Computed values

* HfPtPd2 [P4/mmm]: PET-OMAD-S (machine-learned potential) V/N 15.6 Å^3/atom
* Ga4AlSbAs4 [R3m]: GGA-PBEsol V/N 23.9 Å^3/atom
* GeSiC [Imm2], -3% uniaxial strain parallel to [100]: HSE V/N 13.9 Å^3/atom
* ZrAl2Ga [I4/mmm]: MS1 V/N 17.6 Å^3/atom
* Rh2CuAl5 [Pm]: MACE-MPA-0 (machine-learned potential) V/N 14.2 Å^3/atom
* CaNiF6 [R-3], +4.5% uniaxial strain parallel to [1-100]: AM05 V/N 13.9 Å^3/atom
* In3Al2P3As2 [R3m], P = 3 GPa: MS0 V/N 23.8 Å^3/atom
* NbCuNi6 [Cmmm], at 2 GPa: BEEF-vdW V/N 11.8 Å^3/atom
* Al2BPAs2 [P3m1], (0001) in-plane biaxial strain of -0.5%: DFT-LDA V/N 18.5 Å^3/atom
* In3GaP4 [P-4m2]: DFT-LDA V/N 23.5 Å^3/atom
* Hf2ZrS4Se2 [Cm]: rVV10 V/N 23.9 Å^3/atom
* Pd7Al [Fm-3m]: r²SCAN V/N 14.7 Å^3/atom
* Ti3Ru [Immm]: PET-OMat-S (machine-learned potential) V/N 15.8 Å^3/atom
* KSmSe2 [R-3m]: GGA-PBEsol V/N 29.5 Å^3/atom
* AgHg2InS4 [I-42m]: r2SCANh V/N 25.2 Å^3/atom
* ZrCoAs [F-43m]: SCAN0 V/N 15.8 Å^3/atom
* Zr2Cd [P6_3/mmc]: vdW-DF-cx V/N 21.5 Å^3/atom
* MnAlF5 [Immm], (100) in-plane biaxial strain of +0.8%: GGA-PBEsol V/N 12.3 Å^3/atom; vs experiment: unstrained MnAlF5 (Cmcm): volume 12.03 Å³/atom (diffraction)
* FeRu2Co3Ga6 [C2/m]: SevenNet-l3i5 (machine-learned potential) V/N 12.9 Å^3/atom
* CaZn2WO6 [R3]: r²SCAN V/N 11.9 Å^3/atom
* TiAgInSn [Pmmm]: GGA-PBEsol V/N 19.1 Å^3/atom
* CaSb2S3O [Cm]: r²SCAN V/N 25.2 Å^3/atom
* PbAt2 [P6_3mc], +1.2% uniaxial strain parallel to [11-20]: rVV10 V/N 45.3 Å^3/atom
* FrPtF6 [R-3m], (0001) in-plane biaxial strain of +1%: r²SCAN (remark: doubtful: two programs disagree under PBEsol) V/N 19.2 Å^3/atom
* CsAuC2 [P4/mmm]: PBEsol+D3(BJ) V/N 27.8 Å^3/atom
* LiLuTe2 [R-3m]: PET-MAD-S 1.6 (machine-learned potential) V/N 27.3 Å^3/atom
* Zr6C2B [P-31m]: rMS-RPBEl V/N 18.0 Å^3/atom
* SnCl3Br [Pmn2_1]: MACE-MPA-0+D3(BJ) (machine-learned potential) V/N 35.1 Å^3/atom
* Zr3TiS8 [R-3m], P = 8 GPa: r2SCAN+D3(BJ) V/N 19.4 Å^3/atom
* Cu2PtNiAl2 [P4mm]: HSE V/N 12.9 Å^3/atom
* zircon-type hafnium silicate: MS1 V/N 10.7 Å^3/atom; vs experiment: volume 10.73 Å³/atom (diffraction)
* niobium-germanium [Pm-3m]: GGA-PBEsol V/N 16.7 Å^3/atom; vs experiment: Nb3Ge (Pm-3n): volume 17.25 Å³/atom (diffraction)